DFT results

LDA (VWN) predicts that ordered In0.25Ga0.25Al0.5N (P3m1, trigonal) (1:1 superlattice) has a theoretical energy band gap of 1.3 eV.

LDA predicts that a two-dimensional crystal of tin selenide (SnSe2) has an IP of 6.1 eV.

PBEsol gives SnMgSiGeN4 (Cm) (1 + 1 superlattice) an atomic volume of 13 Å³ per atom.

MACE-MPA-0 (machine-learned potential) predicts that barium cobalt silver arsenide (Ba2CoAgAs2) (Pmm2, orthorhombic) has an atomic volume of 27 Å³ per atom.

PBE gives ordered LaTeBr0.5Cl0.5 (P2_1/c, monoclinic) (2:2 superlattice) a Cl–neighbour distance averaged over the 12 closest atoms of 3.466 Å and a Br–neighbour distance averaged over the 12 closest atoms of 3.495 Å.

LDA predicts that the Zr-Hg compound Zr3Hg (Pm-3n, cubic) has an average DOS within approximately ±0.4 eV of the Fermi level of 0.764 states/eV per atom.

PBE+D3(BJ) gives a sheet of InPN2 (two layers, turned 180°, N over N) (remark: doubtful) an E_vac − EF of 4.2 eV.

LAK gives ordered ZnS0.5Se0.5 (P-4m2, tetragonal) a harmonic average of the effective mass of holes over crystal directions of 0.380 mₑ.

LDA predicts that AlGaPAs (Pmm2) (3 + 3 superlattice) has a harmonic average of the effective mass of holes over crystal directions of 0.221 mₑ.

LDA gives a sheet of NbNI an E_vac − EF of 4.0 eV.

BLYP predicts that ordered InAl0.5Ga0.5NAs (Pmm2, orthorhombic) (2:2 superlattice) has an atomic volume of 20 Å³ per atom.

PET-MAD-S 1.6+D3(BJ) (machine-learned potential) predicts that a two-dimensional crystal of ordered In0.5Ga0.5Te (bilayer, one layer rotated by 180°, Te directly above Ga) has an interlayer binding energy of the bilayer of 0.269 J/m^2.

LDA (VWN) predicts that Ir has an average DOS within approximately ±0.4 eV of the Fermi level of 0.929 states/eV per atom, a polarization-averaged intraband plasma energy of 10.74 eV and a ρ × λ (directional average) of 3.665 10⁻¹⁶ Ω m². In experiments on Ir (Fm-3m), the product of resistivity and mean free path is 3.8 10⁻¹⁶ Ω m² (film, 295 K, by Fuchs' model, Fuchs-Sondheimer fit of resistivity against thickness).

LDA predicts that magnesium tin bromide (MgSn2Br6) (P-31m, trigonal) has a length of lattice vector a of 7.020 Å, a c lattice constant of 6.208 Å, a ρ of 4.646 g/cc, a ⟨dNN⟩ of 2.715 Å and a Br–neighbour distance averaged over the 3 closest atoms of 2.837 Å.

LAK gives a two-dimensional crystal of WSSe (bilayer, one layer rotated by 180°, S directly above W) (remark: doubtful) an electron affinity of 3.2 eV.

PBE gives ordered Cd0.5Zn0.5S0.5Se0.5 (R3m, rhombohedral) a ρ of 4.867 g/cc, a ⟨dNN⟩ of 2.481 Å, a length of lattice vector a of 4.089 Å, a c lattice constant of 20.42 Å and a Zn–neighbour distance averaged over the 4 closest atoms of 2.458 Å.

PBEsol gives lithium copper mercury antimonide (Li2CuHgSb2) (P3m1, trigonal) (4:4 superlattice) an average DOS within approximately ±0.4 eV of the Fermi level of 0.301 states/eV per atom.

r2SCAN gives ZrSnS3Te (P1) (1 + 1 superlattice) a formation energy of -0.8 eV per atom.

HSE06@PBE gives chalcopyrite GaAgS2 (I-42d, tetragonal) a theoretical energy band gap of 2.0 eV. Experiment gives it a band gap of 2.73 eV.

HSE06 gives a two-dimensional crystal of CrPCl (bilayer, 180° twist, P on top of P) (remark: doubtful) an electron affinity of 6.2 eV.

PBE predicts that the Ag-Pt compound AgPt (P4/mmm, tetragonal) (1:1 superlattice) has an atomic volume of 17 Å³ per atom.

PET-MAD-S 1.6+D3(BJ) (machine-learned potential) gives cubic SrTiO3 (Pm-3m) an atomic volume of 12 Å³ per atom. Experiment gives it a volume of 11.91 Å³/atom (diffraction).

PBEsol+SOC predicts that the Ni-Pt-Fe compound NiPtFe2 (P4/mmm, tetragonal) (1:1 superlattice) has an average DOS within approximately ±0.4 eV of the Fermi level of 0.852 states/eV per atom and a largest on-site spin moment of 2.788 Bohr magnetons.

rev-vdW-DF2 predicts that a sheet of Ge2Sb2S5 (two layers, parallel, S over a deeper S) has an electron affinity of 5.1 eV.